Computed values

HSE06@PBE run on ReAu2Cl6 (R-3) (remark: not the ground state) finished: net magnetic moment = 0.33 μB/atom
DFT (r2SCAN) run on L10 NiFe (P4/mmm), at 6 GPa finished: net magnetic moment = 1.69 μB/atom; vs observed: Fe0.5Ni0.5 (alloy, Fm-3m) at ambient pressure: saturation moment per atom = 1.56 μB (single crystal, 300 K, disordered, volume magnetization)
DFT-PBEsol run on FePtPdNi (Pmmm), +1% uniaxial strain along [001] finished: net magnetic moment = 1.19 μB/atom
DFT (r2SCAN) run on NiBiAsO5 (P-1) finished: net magnetic moment = 0.00 μB/atom
DFT-PBEsol run on Co₃Cu₃Sn₂ (Amm2) finished: net magnetic moment = 0.22 μB/atom
DFT (r2SCAN) run on Hg₂CrGe₂ (Imm2) finished: net magnetic moment = 0.79 μB/atom
DFT (r2SCAN) run on NaCdCrF₆ (P-31c) finished: net magnetic moment = 0.33 μB/atom
DFT (r2SCAN) run on Sr₂HfRuO₆ (C2/m), +4.5% biaxial strain in the (001) plane finished: net magnetic moment = 0.20 μB/atom
DFT-PBEsol run on Nb2MoVO8 (Pm) finished: net magnetic moment = 0.14 μB/atom
PBE+U run on SrNiBO₄ (Ccc2) finished: net magnetic moment = 0.00 μB/atom
DFT (LDA) run on NiSc (Pm-3m), on the lattice of NiTi finished: net magnetic moment = 0.00 μB/atom
DFT-PBEsol run on Co3V4Sn4 (P3m1), on the lattice of Co3Ni4Sn4 (remark: doubtful: the run may have ended in a false, metastable or unconverged electronic or spin state) finished: net magnetic moment = 0.04 μB/atom
WC run on CuNi₂O₄ (Fd-3m), +1.6% biaxial strain in the (001) plane finished: net magnetic moment = 0.11 μB/atom
PBE+U run on Eu₃MnTa₂O₉ (P-3m1) finished: net magnetic moment = 1.07 μB/atom
DFT-PBE run on MnVP₂ (P-3m1) finished: net magnetic moment = 0.40 μB/atom
DFT-PBE run on CrSe₂ (Pa-3) finished: net magnetic moment = 0.71 μB/atom
DFT-PBE run on V₃Ga (Pm-3n), on the lattice of Nb3Ga (remark: doubtful) finished: net magnetic moment = 0.48 μB/atom
r2SCAN+rVV10 run on TiMoS₂Te₂ (P-6m2), -0.75% biaxial strain in the (0001) plane finished: net magnetic moment = 0.04 μB/atom
RPBE run on MnFeNi4Pd2 (P-4m2) finished: net magnetic moment = 1.24 μB/atom
PBE+U run on MnSeO₅ (C2/c) finished: net magnetic moment = 0.43 μB/atom
DFT-PBE run on PdNi₃ (C2/m), +2.4% uniaxial strain along [001], other dimensions held finished: net magnetic moment = 0.59 μB/atom; vs observed: unstrained Ni0.75Pd0.25 (alloy, Fm-3m): saturation moment per atom = 0.59 μB
DFT-PBE run on SbFeO₃ (R3m), -0.75% uniaxial strain along [0001] finished: net magnetic moment = 0.00 μB/atom
PBE+U run on GdRuCo3B (P6/mmm) finished: net magnetic moment = 0.94 μB/atom
DFT (r2SCAN) run on K₃Mn₂ZnF₉ (P4/mmm) finished: net magnetic moment = 0.00 μB/atom